DFT-r2SCAN predicts that HfY₂O₅ [Cmcm, #63] has a density ρ of 5.84 g/cm³, a decomposition energy (negative if stable) of 50 meV atom⁻¹ and a cohesive energy of 7.43 eV atom⁻¹.
DFT-r2SCAN gives PdZn₄O₅ [P2/m, #10] an enthalpy of formation of -1.36 eV atom⁻¹.
DFT-r2SCAN gives RuGaO₄ [Cmmm, #65] a magnetic moment per atom of 0.00 μ_B/atom.
r²SCAN+rVV10 predicts that TiCu₂Rb₂Se₄ [P4₂/mcm, #132] has a density ρ of 4.86 g/cm³, a decomposition energy (negative if stable) of -69 meV atom⁻¹ and a cohesive energy of 3.97 eV atom⁻¹.
DFT-r2SCAN gives WBO₃ [R3̄c, #167] a rigidity modulus of 61 GPa and an elastic modulus of 166 GPa.
Boltzmann equation in PET-MAD, on a structure that the potential relaxed and DFT didn't predicts that WAl₄Sc₂O₁₂ [R3̄, #148] (temperature: 300) has an average phonon thermal conductivity at 300 K from Boltzmann transport with an ML potential of 6.66 W/(m·K), a κph at 300 K along the most thermally conductive direction, from the BTE using a machine learning potential (MLP) of 7.07 W/(m·K), a lowest directional lattice thermal conductivity at 300 K from the Boltzmann transport equation with a machine-learning interatomic potential of 5.84 W/(m·K), a highest-to-lowest directional ratio of lattice thermal conductivity κl at 300 K obtained by solving the BTE with a machine learning potential (MLP) of 1.21, a MLIP-BTE average κ_lat at 300 K with no isotope scattering of 6.67 W/(m·K) and a mode-averaged relative phonon linewidth ⟨Γ/ω⟩ (MLFF + BTE, 300 K) of 1.72 %.
DFT-HSE06 gives Ac₂O₄ [C2/m, #12] a calculated minimum direct band gap of 5.32 eV.
DFT-r2SCAN gives a (110)-oriented surface of gadolinium titanate pyrochlore a VBM depth below vacuum of 5.85 eV.
r²SCAN+U gives a (100)-oriented surface of GaFe₂Bi₃O₉ [Cc, #9] a surface energy of 0.69 J/m².
DFT-r2SCAN predicts that PdNi₈ [I4/mmm, #139] has a density ρ of 9.61 g/cm³, a decomposition energy (negative if stable) of 23 meV atom⁻¹, a cohesive energy of 4.57 eV atom⁻¹ and a Fermi-level density of states of 1.18 per eV per atom.
DFT-r2SCAN gives HfSn2O6 [P42/mnm] a rigidity modulus of 101 GPa and an elastic modulus of 262 GPa.
DFT-r2SCAN predicts that inverse perovskite Ba₃GeO [Pnma, #62] has an optical dielectric constant of 13.63, a frequency of the lowest-lying optic mode at the zone centre of 33 cm-1, a wavenumber of the highest vibrational mode at the Brillouin zone center with TO–LO splitting of 297 cm-1 and an average frequency of the IR-active modes of 87 cm-1.
DFT-r2SCAN predicts that alpha-tin(II) sulfide [Pnma, #62] has a V/N of 25.5 Å3/atom. When it is measured, the volume is 24.54 Å³/atom (diffraction).
DFT-r2SCAN gives a (111)-oriented surface of AlNb₆Ta [Pmm2, #25] a surface energy of 2.50 J/m².
DFT-HSE06 predicts that Nb₂MgTl₄O₈ [P3̄1m, #162] has a V/N of 21.3 Å3/atom.
a symmetry test for polarity (on r²SCAN+D4's structure) gives Bi₂Ge₄Se₇ [R3̄m, #166] an intrinsic coercive electric field Ec of 0 MV/cm.
DFT-r2SCAN predicts that Mg5Sc2O8 [I4/mmm] (temperature: 300) has a phonon thermal conductivity κph in the direction where it is highest, from the Boltzmann equation with r2SCAN at 300 K of 10.84 W/(m·K), an isotropic average of the lattice thermal conductivity tensor at 300 K without isotopic disorder (phonon Boltzmann equation, r2SCAN meta-GGA) of 10.71 W/(m·K), a four-phonon scattering rate of heat-carrying phonons normalized to their total rate at 300 K (Boltzmann equation, r2SCAN functional) of 7.0 %, a MFP below which phonons contribute 50% of κ_lat at 300 K (r²SCAN, BTE) of 43.4 nm, a lattice thermal conductivity along the a axis at 300 K from the Boltzmann transport equation with r2SCAN of 10.84 W/(m·K) and a lattice thermal conductivity along the b axis at 300 K (BTE, r2SCAN) of 10.84 W/(m·K).
r²SCAN+rVV10 gives HgSrSiS₄ [Pnn2, #34] a calculated minimum direct band gap of 2.47 eV.
G₀W₀@r²SCAN gives Pd₅Si₃ [Amm2, #38] (start: r²SCAN) an inelastic lifetime τ of 2 eV electrons in the G0W0 approximation of 14.3 fs, an electron IMFP at 2 eV (G0W0) of 7.5 nm, a G0W0 hole lifetime at 2 eV of 17.1 fs, a hot-hole inelastic mean free path λh at 2 eV from one-shot GW of 3.9 nm and an electron IMFP at 5 eV (G0W0) of 1.8 nm.
DFT-r2SCAN predicts that a (301)-oriented surface of SnGe₇B₂₄ [Cm, #8] (remark: may be polar) has a surface energy of 2.20 J/m².
DFT-r2SCAN gives Ba3Al2ThO8 [P21/c] a V/N of 16.7 Å3/atom.
r²SCAN+U predicts that WVYLiO₆ [P2₁, #4] has a calculated offset of the absorption edge above Eg of 0.10 eV, a Δn at 589 nm of 0.528 and a refractive index at 589 nm of 0.59.
DFT-r2SCAN predicts that SrAl2As2 [P63/mmc] has an enthalpy of formation of -0.82 eV atom⁻¹.
r²SCAN+rVV10 gives Bi₂SF₄ [R3m, #160] a magnetic moment per atom of 0.00 μ_B/atom.
DFT-r2SCAN gives LaTeS [P4/nmm, #129] a V/N of 27.4 Å3/atom.
DFT-r2SCAN predicts that AlLaN₂ [Pna2₁, #33] has an ε∞ (r2SCAN) of 6.32.
DFT-r2SCAN predicts that PtFeLiO₄ [Imma, #74] has a magnetic moment per atom of 0.00 μ_B/atom.
DFT-r2SCAN predicts that a (102)-oriented surface of AlBeZnAgSe₄ [I4̄, #82] has a surface energy of 0.43 J/m².
r²SCAN+U predicts that a (311)-oriented surface of magnesiochromite (magnesium chromite) has a surface energy of 2.08 J/m².
r²SCAN+rVV10 predicts that BiLa₂Te₃ [Pccm, #49] has a V/N of 32.3 Å3/atom.
Boltzmann equation in PET-OMat, on a structure that the potential relaxed and DFT didn't gives V₃Cu₂Sr₂AgO₁₂ [I4₁/a, #88] (temperature: 300) a proportion of lattice thermal conductivity due to interband phonon tunnelling at 300 K (Boltzmann transport, machine-learned interatomic potential) of 73.59 %, a Γ_4ph/Γ_total of heat-carrying modes (300 K, BTE, ML potential) of 12.1 %, a phonon mean free path at 50% cumulative lattice thermal conductivity at 300 K (BTE, machine-learning potential) of 1.5 nm, a phonon thermal conductivity along a at 300 K from the BTE with MLIP force constants of 0.90 W/(m·K), a lattice thermal conductivity along the b axis at 300 K from the Boltzmann transport equation with a machine-learning potential of 0.90 W/(m·K) and a c-axis lattice thermal conductivity at 300 K from the Boltzmann transport equation with a machine-learned potential of 0.65 W/(m·K).
Meep, on r²SCAN with the gap of HSE06 gives α-stannous oxide a WGP extinction ratio at 248 nm of 42.2 dB and an optical transmission through the wire-grid polarizer (WGP) at 248 nm of 43 %.